Calculated properties

- CsNiFe2Cl8 [C2/m]: r²SCAN+U+rVV10 atomic volume 26.9 Å^3/atom
- K<sub>2</sub>TlCaCl<sub>6</sub> [P2<sub>1</sub>/c, #14]: r²SCAN+rVV10 atomic volume 28.6 Å^3/atom
- Sc<sub>6</sub>Ge<sub>2</sub>AsS<sub>3</sub> [C2/m, #12]: r²SCAN atomic volume 19.4 Å^3/atom
- EuLi₄N₂ [I4₁/amd]: r²SCAN atomic volume 13.2 Å^3/atom
- KCmGeS<sub>4</sub> [P2<sub>1</sub>, #4]: r²SCAN+rVV10 atomic volume 25.4 Å^3/atom
- BaMg<sub>3</sub> [Cmcm, #63]: r²SCAN atomic volume 32.6 Å^3/atom
- lithium indium double molybdate [C2/c, #15]: r²SCAN atomic volume 11.4 Å^3/atom; vs measured: volume 11.33 Å³/atom (diffraction)
- Sc<sub>3</sub>Hf<sub>3</sub>TaN<sub>8</sub> [R-3m, #166]: r²SCAN atomic volume 12.0 Å^3/atom